## Ag2CoBi (space group #225)
PBEsol results
largest on-site spin moment: 1.517 μB

## FeSi-type osmium monosilicide (space group #198)
GW (G₀W₀@PBEsol) results
theoretical direct band gap: 0.888 eV
experimental value: band gap = 0.34 eV (direct)

## Fe3AlO6 (space group #146), under uniaxial strain of -1.6% in the [0001] direction
PBE results
largest on-site spin moment: 3.776 μB
elastic strain energy: 1.931 meV atom⁻¹
uniaxial normal stress (compression negative): -3.734 GPa

## Ca2CuO2Cl2 (space group I4/mmm), +2% biaxial strain in the (001) plane
LDA results
remark: doubtful
mean in-plane stress σ_∥ (positive = tensile): 4.354 GPa

## BiAlO3 (space group #160)
rSCAN results
ΔE_f: -1.9 eV atom⁻¹

## Sc2InBN4 (space group #10)
PBEsol results
remark: doubtful: the gap is so narrow that the bands may be inverted
electron band mass: 0.28 m0

## ordered Cs0.5Rb0.5PbBr3 (space group #123)
PBE results
volume per atom: 43 A^3/atom

## ZnRuP2 (space group #160)
vdW-DF results
ΔE_f: -0.1 eV atom⁻¹

## SnReSe4 (space group #10), P = 1 GPa
PBE results
near-Fermi-level density of states (DOS, window half-width ≈ 0.2 eV): 0.642 states/eV per atom
largest on-site spin moment: 0.000 μB

## ordered Mg0.25Zn0.75O (space group #8), -1.2% (100) biaxial strain
rigid-ion Morse (force field) results
volume per atom: 12 A^3/atom

## La2ScAlO6 (space group I4/m), -2% uniaxial strain along [100]
PBEsol results
theoretical energy band gap: 3.4 eV

## arsenolite (arsenious oxide)
CHGNet 0.3.0+D3(BJ) (machine-learned potential) results
remark: without LO-TO splitting
highest phonon wavenumber at q = 0 (without LO–TO splitting): 575 cm-1
experimental value: As2O3 (P21/c): highest zone-centre phonon = 814 cm⁻¹ (Raman)

## HfSnSi2O8 (space group #119)
PBEsol results
volume per atom: 11 A^3/atom

## cubic zinc fluorozirconate
MACE-MPA-0 (machine-learned potential) results
volume per atom: 17 A^3/atom

## stishovite (SiO2) (space group P42/mnm)
SevenNet-l3i5 (machine-learned potential) results
total energy with respect to the C2/c structure: 188.6 meV atom⁻¹

## NbMoCSi (space group #25)
LDA results
near-Fermi-level density of states (DOS, window half-width ≈ 0.2 eV): 0.463 states/eV per atom
average electron speed at the Fermi level: 4.025 10⁵ m/s

## cupric selenide (space group #131)
PBE+D4 results
volume per atom: 21 A^3/atom
experimental value: CuSe (P63/mmc): volume = 19.31 Å³/atom (diffraction)

## ordered InP0.5Sb0.5 (space group #160), under uniaxial strain of -1.2% in the [1-100] direction
SevenNet-l3i5 (machine-learned potential) results
volume per atom: 31 A^3/atom

## Mo3SnS8 (space group #44), (010) in-plane biaxial strain of +2.25%, no out-of-plane cell relaxation
GFN1-xTB (tight binding) results
near-Fermi-level density of states (DOS, window half-width ≈ 0.4 eV): 0.196 states/eV per atom

## ordered GaP0.6As0.4 (space group #160), -1.2% (0001) biaxial strain
PBE results
theoretical direct band gap: 0.936 eV
experimental value: GaP0.6As0.4 (alloy, F-43m): smallest direct gap = 2.16 eV (polycrystal, 1e+17 carriers per cm³, 300 K, electroreflectance)

## MgVPI (space group P4/mmm)
PET-OMat-S (machine-learned potential) results
ΔE_f: -0.1 eV atom⁻¹

## GaAlNP (space group #25), under uniaxial strain of -0.75% in the [100] direction
PBE results
theoretical energy band gap: 0.0 eV

## MgCdZnS3 (space group #156)
LDA results
electron band mass: 0.15 m0

## cubic CsHgCl3 (space group #221)
PBEsol+D3 results
lowest zone-centre optic mode frequency (negative when imaginary): 38.58 cm-1

## Gd4NiGa (space group F-43m)
PBE+U results
volume per atom: 26 A^3/atom

## Fe4N (space group Pm-3m)
PBE results
remark: doubtful
incompressibility: 224 GPa
experimental value: bulk modulus = 144.4 GPa (cubic, powder, 300 K, synchrotron XRD in diamond anvil cell)

## LiCuS (space group #194), (0001) in-plane biaxial strain of +3%, no out-of-plane cell relaxation
PET-OMat-S+D3(BJ) (machine-learned potential) results
elastic strain energy: 20.86 meV atom⁻¹
mean in-plane stress σ_∥ (positive = tensile): 7.283 GPa

## cubic strontium titanium trioxide, (001) in-plane biaxial strain of +3%, no out-of-plane cell relaxation
r2SCAN results
theoretical direct band gap: 2.643 eV
experimental value: unstrained SrTiO3 (cubic perovskite, Pm-3m): smallest direct gap = 3.75 eV

## ScIrPd (space group #74)
MACE-MPA-0 (machine-learned potential) results
ΔE_f: -0.7 eV atom⁻¹

## wolframite-type scandium orthotantalate, -1.5% [100] uniaxial strain, lateral dimensions fixed
PBE results
mean distance to the closest neighbouring atom: 1.962 angstrom
distance from scandium to the closest atom in its first coordination shell: 2.078 angstrom
distance from scandium to the furthest atom in its first coordination sphere: 2.175 angstrom

## VWS3Se (space group #156), constrained to the TaWS3Se lattice
r²SCAN+rVV10 results
magnetic moment per atom: 0.2 μB/atom

## ordered MgSn0.5Si0.5O3 (space group #146)
r²SCAN+D3(BJ) results
electron band mass: 0.41 m0